Task: estimate the HISS result for a neutral polonium vacancy defect in NaLiPo in P4/nmm (calculated in a cell of 24 atoms).
Answer: calculated widest gap near the Fermi level 0.820 eV and calculated gap between filled and empty levels 0.530 eV

Task: estimate the HLE17 result for a (110)-oriented surface of silver astatide in F-43m (thickness t = 7.0 Å).
Answer: electron affinity 4.69 eV

Q: What does DD-PBE0 give for copper-site silver in BaCu2O2 in I4_1/amd (substitution level 1/12)?
A: The calculated widest gap near the Fermi level is 2.813 eV and the calculated gap between filled and empty levels is 2.813 eV.

Q: What does vdW-DF-C09 give for a neutral copper vacancy defect (site 3 of 5) in AgCu8Sn3 in C2 (calculated in a cell of 48 atoms)?
A: The density of states within about 0.4 eV of the Fermi level is 0.273 states/eV per atom.

Task: estimate the OFR2 result for a neutral hydrogen interstitial in MgTa3B8 in P6/mmm (48-atom cell, chemical potentials of the pure elements) (remark: doubtful: it includes the strain energy of another functional's geometry).
Answer: defect formation energy 0.95 eV

Task: estimate the HSE06 result for a (010)-oriented surface of Nb3MoRu2 in Cmmm (thickness t = 13.4 Å) (remark: doubtful: it includes the strain energy of another functional's geometry).
Answer: surface energy 2.45 J/m2

Q: What does HSEsol give for a (110) film of MoPtPd (about 11 Å thick (on the ordered crystal's own axes))?
A: The density of states within about 0.2 eV of the Fermi level is 0.592 states/eV per atom.

Q: What does optB88-vdW give for a (100) film of Sc5SbSe5 (about 12 Å thick (on the ordered crystal's own axes), with Bi for the outermost Sc)?
A: The electron affinity is 3.96 eV.

Q: What does r²SCAN give for LaNiN in P42/mmc?
A: The density of states within about 0.4 eV of the Fermi level is 0.472 states/eV per atom.

Task: estimate the PBEsol result for LuCuSi in P63/mmc.
Answer: volume 16.9 Å³/atom
In the lab, LuCuSi (P63/mmc) shows a volume of 17.33 Å³/atom (diffraction).

Q: What does r²SCAN give for a neutral Cs vacancy (next to 4 As, 4 Ca, 4 Cs and 2 P) in Cs2Ca2PAs in P4mm (48-atom cell, from the pure elements)?
A: The defect formation energy is 2.11 eV.

Task: estimate the HSE06 result for neutral antisite silicon on the tin sublattice in ordered Si0.5Ge0.375Sn0.125 in Amm2 (32-atom cell, chemical potentials of the pure elements) (remark: doubtful: it includes the strain energy of another functional's geometry).
Answer: defect formation energy -0.58 eV

Task: estimate the PBEsol result for a neutral O vacancy (site 2 of 4) in Mg3Zn4O7 in C2 (28-atom cell, from the pure elements).
Answer: defect formation energy 4.26 eV

Task: estimate the PBEsol result for a neutral chromium vacancy defect in Ta2CrRu in Fm-3m (calculated in a cell of 32 atoms).
Answer: density of states within about 0.4 eV of the Fermi level 0.434 states/eV per atom

Q: What does LDA give for indium-site mercury in AuInSn in F-43m (substitution level 1/8) (remark: doubtful)?
A: The density of states within about 0.4 eV of the Fermi level is 0.349 states/eV per atom.

Q: What does PBEsol give for ytterbium-site hafnium (20-fold site) in YbCuAl2 in C2/m (substitution level 1/9) (remark: doubtful: two programs disagree under PBEsol)?
A: The density of states within about 0.4 eV of the Fermi level is 2.270 states/eV per atom.